[PBEsol] Ge3SnO8 (C2/m): theoretical band gap = 1.21 eV
[LDA] Hf1 S3 Te1 W1 (P3m1, No. 156), at 2 GPa: theoretical band gap = 0.00 eV
[PBE+D3(BJ)] Mo3 Nb1 S8 (Pmm2, No. 25): density of states within about 0.4 eV of the Fermi level = 0.240 states/eV per atom
[r²SCAN] Ga3 In1 O6 (Cm, No. 8), -3% biaxial strain in the (010) plane (remark: doubtful): hole mass (harmonic mean over directions) = 0.941 m_e
[PBE] ZrTiCr2Fe2 (Amm2), -3% biaxial strain in the (010) plane, other dimensions held: mean distance to the nearest neighbour = 2.452 Å, shortest distance from Cr to its first shell of neighbours = 2.280 Å, longest distance from Cr to its first shell of neighbours = 2.488 Å
[GFN1-xTB (tight binding)] Ge3 Si2 Sn1 (I4̄m2, No. 119), +2% biaxial strain in the (001) plane (remark: without LO-TO splitting): top optical phonon = 327 cm-1
[r²SCAN] Ca2 Cr2 O5 (Pbam, No. 55) (remark: not the ground state): longest distance from O to its first shell of neighbours = 1.965 Å
[rev-vdW-DF2] Cd1 Hf1 Rb2 Se4 (P6̄m2, No. 187), +1.5% biaxial strain in the (0001) plane (remark: doubtful): density of states within about 0.2 eV of the Fermi level = 0.548 states/eV per atom
[PBEsol] Br4 Co1 Cr3 S4, free-standing 2D crystal: lattice constant a = 4.593 Å, lattice constant b = 6.890 Å, mean distance to the nearest neighbour = 2.347 Å, height between the outermost atoms = 5.567 Å, shortest distance from Br to its first shell of neighbours = 2.407 Å, longest distance from Br to its first shell of neighbours = 2.488 Å
[r²SCAN] Mo1 S4 W1, free-standing 2D crystal, -0.75% uniaxial strain in its plane, at right angles to a shortest lattice vector: ionization energy = 6.04 eV
[WC] NbWSi4 (C2/m) (remark: doubtful: it includes the strain energy of another functional's geometry): energy of formation = -0.48 eV/atom
[PBEsol] NaFeF3 (Cmcm): lattice constant a = 2.929 Å, lattice constant b = 10.49 Å, lattice constant c = 7.456 Å, density = 3.937 g/cm³, mean distance to the nearest neighbour = 2.108 Å; vs measured: a = 3.138, b = 10.209, c = 7.459 Å (300 K, diffraction, on the paper's own axes)
[PET-OMAD-S+D3(BJ) (machine-learned potential)] K1 Mg1 N2 Sc1 (P4̄m2, No. 115), +0.8% uniaxial strain along [001]: lowest optical phonon at the zone centre (negative if imaginary) = 51.18 cm⁻¹
[WC] InGaPAs (Pmm2): lowest optical phonon at the zone centre (negative if imaginary) = 64.03 cm⁻¹
[SCAN] Al1 Co4 Fe2 In1 (R3̄m, No. 166): largest spin moment on one atom = 2.940 μB
[PET-OMat-S (machine-learned potential)] Al2 N3 Y1 (P3m1, No. 156): lowest optical phonon at the zone centre (negative if imaginary) = 79.19 cm⁻¹